Crystal & Symmetry & Case & Theory & Result & measured \\
\hline
tetragonal sodium lanthanum ruthenium silicide (NaLaRuSi) & P4/nmm, #129 & (001) face & r²SCAN+rVV10 & surface formation energy 0.4 J/m² & - \\
pyrochlore La2Zr2O7 & - & - & r²SCAN, Reuss's bound at 300 K & bulk modulus (Reuss bound) at 300 K calculated with r²SCAN 163 GPa & bulk modulus = 168 GPa (powder, synchrotron XRD in a diamond anvil cell) \\